- ordered Zn0.5Cd0.5S in P-4m2: DFT (PBEsol) ρ 4.604 g/cm³, mean distance to the closest neighbouring atom 2.380 Å, mean interatomic distance between cadmium and its 4 nearest neighbouring atoms 2.508 Å, mean interatomic distance between zinc and its 4 nearest neighbouring atoms 2.338 Å
- (11-20) delta-tungsten mononitride surface, slab thickness = 10.0 Å: DFT (PBEsol) mean density of states in a window of roughly ±0.2 eV centred on EF 0.440 states/eV per atom
- niobium carbide, film with its surfaces parallel to the (0001) planes, about 9 Å thick, with tantalum in place of the outermost niobium: WC mean density of states in a window of roughly ±0.2 eV centred on EF 0.381 states/eV per atom
- (11-20) SnCdTe2 surface in R-3m, slab thickness = 8.7 Å: PET-OMat-S (machine-learned potential) specific surface energy 0.1 J m-2
- MgCd5S3Se3 in P3m1, neutral vacant Cd site (Va_Cd) (site 5 of 5), 36-atom supercell: PW91 (remark: doubtful: the moment doesn't fit the electron count, so bands are partly filled on this k-mesh) M_tot per cell 1.395 Bohr magnetons, largest on-site spin moment 0.179 Bohr magnetons
- InCrO2Cl2 in Pmm2, Sn substituting for Cr, 1 in 4: DFT-LDA calculated E_LUMO − E_HOMO 0.156 eV
- Ti5Nb2N7 in C2/m, neutral vacant N site (Va_N) (site 4 of 4), 42-atom supercell: DFT (r2SCAN) mean density of states in a window of roughly ±0.4 eV centred on EF 0.416 states/eV per atom
- AsP, (11-20) film, about 9 Å thick, with Sb for the outermost As: DFT (PBE) vacuum work function 4.4 eV
- AgP2BiSe6 in R-3: r²SCAN+rVV10 volume 26 Å^3/atom; vs observed: volume = 25.30 Å³/atom (293 K, diffraction)
- Ge2Si5 in Imm2, neutral Si self-interstitial (Si_i), 28-atom supercell: hybrid DFT (HSE06) (remark: doubtful) M_tot per cell 0.499 Bohr magnetons, largest on-site spin moment 0.067 Bohr magnetons
- (11-20) TiTaCN surface in R3m, slab thickness = 4.6 Å: DFT (PBEsol) mean density of states in a window of roughly ±0.2 eV centred on EF 0.484 states/eV per atom
- AgCrSe2 in R3m: PBE0 calculated widest band gap in the vicinity of the Fermi level 1.542 eV, calculated E_LUMO − E_HOMO 1.542 eV, largest on-site spin moment 3.234 Bohr magnetons; vs observed: band gap = 0.5 eV (ordered layered phase, single crystal, optical conductivity from reflectivity), ordered moment = 2.7 μB (for Cr, neutron diffraction)
- GaAl2As3 in P3m1, neutral vacant As site (Va_As) (next to 3 Al and 1 Ga), 24-atom supercell: DFT (r2SCAN) average outward displacement of the defect's nearest neighbors -0.159 Å, maximum atomic displacement in the host lattice 0.568 Å
- BiSb3Te3Se3, 2D slab: PBEsol+D3(BJ) EA 4.5 eV
- (11-20) NiAgAl2 surface in R-3m, slab thickness = 4.2 Å: DFT (PBE) (remark: doubtful: it includes the strain energy of another functional's geometry) specific surface energy 1.3 J m-2
- Hf2SSe2Te in Pm: PBE+rVV10L (remark: doubtful) mean density of states in a window of roughly ±0.2 eV centred on EF 0.101 states/eV per atom